Formula	Space group	Case	Method	Remark	Calculated bandgap energy [eV]	measured
BaHfTe3	Pnma	-	PBE0@PBE	-	1.50	-
RuNi	R-3m	(11-20) surface, 5.2 Å film	DFT-PBE	-	0.00	-
ordered In0.4Ga0.4Al0.2As (11-20) surface	R3m	4.2 Å thick	DFT-PBE	-	1.62	-
Ta2CN (11-20) surface	P3m1	4.8 Å thick	DFT (LDA)	-	0.00	-
Ga3PAs2	Imm2	-	HSE06@PBE	-	1.72	-
ordered Sc0.25Ga0.25Al0.5N	Pm	-	DFT-PBEsol	-	3.17	-
trirutile lithium hexafluorotitanate (001) surface	-	17.8 Å thick	DFT (LDA)	-	4.63	-
InI	Cmcm	sheet, 2 layers	HSE06@PBE	-	2.21	-
LiAuSn2 (10-10) surface	P-3m1	3.8 Å thick	rev-vdW-DF2	-	0.00	-
lithium nitrate	R-3c	-	hybrid DFT (HSE06)	-	5.04	-
Ag	Fm-3m	-	rSCAN	-	0.00	band gap = 0 eV (a metal, no gap)
zinc telluride (10-10) surface	P63mc	8.7 Å thick	PBE+D4	-	0.50	bulk ZnTe (sphalerite, F-43m): band gap = 2.25 eV (at Γ)
CdCl2-type CdBr2	R-3m	sheet, 3 layers	DFT (LDA)	-	2.82	bulk CdBr2 (R-3m): band gap = 4.5 eV
Zr	Fm-3m	(111) surface, 5.1 Å film	DFT (r2SCAN)	-	0.00	bulk Zr (hexagonal, P63/mmc): band gap = 0 eV (a metal, no gap)
ordered Cs0.25Rb1.75O	P-43m	-	DFT (LDA)	-	1.43	-
InGaAlP3 (010) surface	Imm2	4.0 Å thick	HSE06@PBE	-	2.48	-
tin dioxide (0001) surface	P3121	12.8 Å thick	HSE06@PBE	-	2.98	bulk SnO2 (P42/mnm): band gap = 3.47 eV (298 K)
ordered InP0.2As0.4Sb0.4	R3m	-	DFT (LDA)	-	0.00	-
CrTiHfN3 (010) surface	Imm2	8.6 Å thick	DFT-PBEsol	-	0.00	-
SnSi2Ge3 (010) surface	Imm2	film thickness: 12.1 Å, termination: H	PBE0@PBE	-	1.87	-
alpha-germanium selenide	Pnma	2D sheet, N = 4 layers	HSE06@PBE	-	1.31	GeSe (Pnma): band gap = 1.26 eV (nanostructure, 4 layers, diffuse reflectance)
BeCdZnSe3	P3m1	-	HSE06@PBE	-	2.02	-
In3Sn	Cmmm	-	DFT-PBEsol	-	0.00	In3Sn (I4/mmm): band gap = 0 eV (a metal, no gap)
tin (0001) surface	P63/mmc	film thickness: 3.8 Å, termination: H	DFT-PBE	-	0.50	bulk Sn (α, Fd-3m): band gap = 0.0 eV (0 K)
InCu3O2 (0001) surface	R-3m	6.5 Å thick	PBE+D3	-	0.91	-
BaAgAs	P63/mmc	(11-20) surface, 4.6 Å film	DFT (r2SCAN)	-	1.01	-
anatase-type zirconia	-	-	DFT-PBEsol	-	3.90	ZrO2 (phase not stated): band gap = 5.8 eV (indirect)
ordered Cs0.5Rb0.5CuO2	Amm2	-	DFT-PBEsol	doubtful	0.83	-
Mg2CdZnO4	P4mm	(110) surface, 11.1 Å film	HSE06@PBE	-	2.29	-
SiSSe	-	2D sheet	HSE06@PBE	-	1.38	-
Ti2GeO6	C2	-	hybrid DFT (HSE06)	-	5.33	-
ordered Sn0.25Si0.625Ge0.125	P3m1	-	DFT-PBEsol	-	0.00	-